According to PBEsol, Sn$_{2}$AgNi$_{2}$Pd in Cmmm, #65 has a Debye temperature from elastic constants of 289.1 K.
According to HSE06, MnRu2Al in R-3m has a formation enthalpy of -0.46 eV per atom.
At the r²SCAN level, magnesium scandium selenide in I-42m, #121 shows an average electron effective mass of 1.44 m_e.
According to HSE12s, CoW in Pm-3m (on the lattice of CoFe) has a magnetic moment per atom of 1.16 μB/atom.
At the r²SCAN level, MgZn2F6 in P-31m (at 12 GPa) shows a static relative permittivity of 6.6.
According to MACE-MPA-0 (machine-learned potential), LiYAuGa in F-43m has a v$_{L}$ (polycrystal) of 3.810 km/s, a v$_{t}$ (polycrystal) of 1.777 km/s and a Debye temperature from elastic constants of 224.4 K.
At the MACE-MPA-0+D3(BJ) (machine-learned potential) level, Sc$_{2}$SiGeTe$_{6}$ in R3, #146 shows an elastic stiffness c44 of 14.76 GPa and a polycrystalline Poisson's ratio ν (Hill average) of 0.237.
At the HSE06 level, PdPt$_{2}$Ir in P4/mmm, #123 shows a B$_{0}$ of 264 GPa.
According to PET-MAD-S 1.6 (machine-learned potential), LaYPdZn in F-43m (remark: without LO-TO splitting) has a highest Γ-point phonon frequency of 130 cm⁻¹.
At the LDA level, zinc metasilicate in R3c, #161 shows a m$_{h}$* (harmonic average over directions) of 1.971 m_e.
At the r²SCAN level, Al2Ru in P4/mmm shows a Debye temperature from elastic constants of 577.8 K. In experiments on Al2Ru (orthorhombic TiSi2 type, Fddd), the Debye temperature is 520 K (ceramic, from elastic constants, ultrasonic pulse echo).
According to PBEsol, NiSrBr$_{6}$ in R-3m, #166 has a lowest zone-centre optic mode frequency (negative when imaginary) of -37.87 cm⁻¹.
According to PBEsol+D3(BJ)-ATM, lutetium orthoniobate in F-43m, #216 has a lowest zone-centre optic mode frequency (negative when imaginary) of 26.89 cm⁻¹, a mean high-frequency relative permittivity of 2.386, a static refractive index n(0) averaged over directions of 1.545 and an optical anisotropy Δn (n$_{e}$ − n$_{o}$) of 0.000.
At the LDA level, CaSn2Br6 in R-3m shows a cell volume per atom of 30.6 Å^3/atom.
According to r²SCAN, Zn$_{3}$Au$_{2}$IrZr$_{3}$ in P-62m, #189 has a basal-plane ρ$_{e}$-ph at 300 K of 90.26 μΩ-cm, a phonon resistivity ρ$_{ph}$ parallel to c at T = 300 K of 28.30 μΩ-cm, an EPC constant λ of 0.427 and an electron mean free path (EMFP) at 300 K of 5.630 nm.
At the LDA level, ScGeSbTe$_{4}$ in R3m, #160 ((0001)-plane biaxial strain: -1.5%) shows a cell volume per atom of 28.1 Å^3/atom.